Crystal	Symmetry	System	Theory	Remark	Result	measured
CrB-type VB	Cmcm	-4.5% uniaxial strain along [010], other dimensions held	DFT-PBEsol	-	electronic DOS in a window of about ±0.2 eV centered on the Fermi energy 0.279 states/eV per atom; ⟨v_F⟩ 3.879 10⁵ m/s; elastic strain energy 43.10 meV atom⁻¹; applied uniaxial stress (σ > 0 for tension) -36.36 GPa	-
C7H5IO2	P21, #4	-	rVV10	-	V/N 12 Å3/atom	volume 11.98 Å³/atom (153 K, diffraction)
MnNiGa	P63/mmc, #194	-	HISS	-	magnetization M 1.4 Bohr magnetons per atom	-
Ti2Nb2C3	R-3m, #166	-	MACE-MPA-0 (machine-learned potential)	-	elastic stiffness constant C11 460.0 GPa; elastic stiffness constant C12 184.7 GPa; elastic stiffness constant C13 142.8 GPa; elastic stiffness constant C33 388.6 GPa; elastic stiffness constant C44 -68.42 GPa	-
RbFeGaF6	P312, #149	applied [0001]–[1-100] shear of +1.2%	hybrid DFT (HSE06)	doubtful: the cells may differ in a second way, such as a distortion that only some of them made, so their differences needn't come from the stated change	elastic strain energy 0.038 meV atom⁻¹	-
TaMoB	Cmcm, #63	-	DFT (r2SCAN)	-	lattice parameter along the a axis 3.254 angstrom; cell length b 14.93 angstrom; c lattice constant 3.165 angstrom; mass per unit volume 12.43 g/cc; average nearest-neighbor distance ⟨d_NN⟩ 2.257 angstrom	-
C6H6S4	P21, #4	-	DFT (LDA)	-	electron effective mass m* 1.86 m0	-
Ga5Al3Se7S	P3m1, #156	applied [11-20]–[0001] shear of +3%	rev-vdW-DF2	-	electron effective mass m* 0.20 m0	-
Sr2UCdO6	Fm-3m	-	DFT-PBEsol	-	computed VBM–CBM gap 1.7 eV	-
Na2Bi2O2SSe	Cmm2	Cmm2 order	DFT (r2SCAN)	-	mass per unit volume 6.575 g/cc; average nearest-neighbor distance ⟨d_NN⟩ 2.533 angstrom; lattice parameter along the a axis 5.717 angstrom; cell length b 17.14 angstrom; c lattice constant 9.387 angstrom	-
Li5HF4	C2/m, #12	-	DFT-PBEsol	doubtful	hole conductivity effective mass (directional harmonic mean) 2.361 m0	-
UCuP2	I4/mmm, #139	+4.5% (001) biaxial strain	hybrid DFT (HSE06)	doubtful	elastic strain energy 37.70 meV atom⁻¹; avg. in-plane stress (+ = tension) 7.680 GPa	-